Computed values

intermetallic MgIn2Ga [P4/nmm] by PBE -> shear modulus μ 7 GPa, modulus of elasticity in tension 19 GPa
La2Co2I (lanthanum cobalt iodide) [P63/mmc] by PBE -> E_f -0.61 eV atom⁻¹
CaEuN [R3m] by r2SCAN+rVV10 -> cell volume per atom 24.0 A^3/atom
NdThOs3Si3 (neodymium thorium osmium silicide) [Pmmn] by r2SCAN (remark: 4f moments left out) -> net magnetic moment μ 0.00 Bohr magnetons per atom
Co2F7 (cobalt fluoride) [P21] by r2SCAN -> E_f -1.95 eV atom⁻¹
intermetallic Pr5CuBi3 [P63/mcm] by r2SCAN (remark: 4f moments left out; the magnetic order is undecided) -> net magnetic moment μ 0.13 Bohr magnetons per atom
cubic perovskite CsCaCl3 [Pm-3m] by HSE06 -> E_f -2.45 eV atom⁻¹
intermetallic Co2CuBe3 [P-3m1] by r2SCAN -> shear modulus μ 132 GPa, modulus of elasticity in tension 324 GPa
CsCrS2 (cesium chromium sulfide) [R-3m] by PBE -> maximum local magnetic moment 2.80 μ_B, μ_0M 0.00 T, lowest energy among non-FM spin configurations, referenced to FM 0.0 meV per magnetic atom
PbBe3O4 (lead beryllium oxide) [P-62c] by PBE -> mass density 5.83 g/cm^3, decomposition energy (negative if stable) 97 meV atom⁻¹, atomization energy per atom 5.56 eV atom⁻¹
UGeTe [I4/mmm] by r2SCAN -> E_f -0.75 eV atom⁻¹
LiNi2MnO4 (lithium nickel manganese oxide) [Cmce] by r2SCAN+U -> E_f -1.70 eV atom⁻¹
SrHgO2 (strontium mercury oxide) [R-3m] by r2SCAN+rVV10 -> cell volume per atom 19.9 A^3/atom; vs experiment: SrHgO2 (P3221): volume = 20.14 Å³/atom (diffraction)
wurtzite MnO [P63mc] by r2SCAN+U -> mass density 4.43 g/cm^3, decomposition energy (negative if stable) -101 meV atom⁻¹; vs experiment: MnO (manganosite, Fm-3m): density = 5.364 g/cm³ (printed as specific gravity)
LiAuS2 (lithium gold sulfide) [C2/m] by HSE06 -> computed E_g^dir 1.81 eV
EuTaO4 (europium tantalum oxide) [I41/a] by r2SCAN -> mass density 8.56 g/cm^3, atomization energy per atom 6.82 eV atom⁻¹
RbCu2Br3 [Cmcm] by r2SCAN+rVV10 -> K_0 20 GPa
Ag3MnF6 [C2/m] by r2SCAN+U -> mass density 5.12 g/cm^3, decomposition energy (negative if stable) 89 meV atom⁻¹
LaCuAs (lanthanum copper arsenide) [P63/mmc] by PBE -> net magnetic moment μ 0.00 Bohr magnetons per atom
Tl6VI8 (thallium vanadium iodide) [Fm-3m] by r2SCAN+U+rVV10 -> cell volume per atom 43.4 A^3/atom
SrRhC2 (strontium rhodium carbide) [Amm2] by r2SCAN -> computed band gap 0.00 eV
MgCr3VS8 (magnesium chromium vanadium sulfide) [R3m] by r2SCAN -> net magnetic moment μ 0.69 Bohr magnetons per atom
MnO2 (manganese oxide) [R-3m] by r2SCAN -> maximum local magnetic moment 2.58 μ_B, μ_0M 1.06 T, lowest energy among non-FM spin configurations, referenced to FM 0.0 meV per magnetic atom; vs experiment: MnO2 (rutile, P42/mnm): ordered moment = 2.34 μB (for Mn, neutron scattering)
intermetallic La3Y4Pd3 [P63mc] by PBE -> E_f -0.54 eV atom⁻¹
MnTcO3 [R3c] by r2SCAN+U+rVV10 -> mass density 6.08 g/cm^3, decomposition energy (negative if stable) -1 meV atom⁻¹
LuYBr6 (lutetium yttrium bromide) [Amm2] by r2SCAN+rVV10 -> cell volume per atom 27.9 A^3/atom
Cd3As2 (cadmium arsenide) [P42/nmc] by r2SCAN+rVV10 -> cell volume per atom 25.4 A^3/atom; vs experiment: Cd3As2 (I41/acd): volume = 25.36 Å³/atom (100 K, diffraction)
intermetallic PaNi2Al3 [P6/mmm] by r2SCAN -> net magnetic moment μ 0.00 Bohr magnetons per atom
BaPtF6 (barium platinum fluoride) [R-3m] by HSE06 -> computed E_g^dir 4.96 eV, mass density 6.17 g/cm^3, decomposition energy (negative if stable) -202 meV atom⁻¹
ordered FeSe0.5S1.5 [Pmn21] by r2SCAN+rVV10 -> E_f -0.49 eV atom⁻¹
Eu2Pd5AuH [Pmmm], species: H2 by r2SCAN -> energy released on H2 uptake 0.49 eV per molecule, H2 uptake by weight in the first reaction step 0.07 %
CaCu2MgN2 (calcium copper magnesium nitride) [P-4m2] by HSE06 -> computed band gap 1.83 eV